First-principles data

Formula & Space group & Theory & Result & lab value \\
\hline
Fe2WO6 & P42/mnm & r2SCAN+U & density 6.73 g/cm³; energy above competing phases 13 meV/atom & - \\
orthorhombic cobalt manganese silicide (Co2MnSi) & Imm2, orthorhombic & r²SCAN & volume 11.3 Å³ per atom & Co2MnSi (Fm-3m): volume 11.09 Å³/atom (diffraction) \\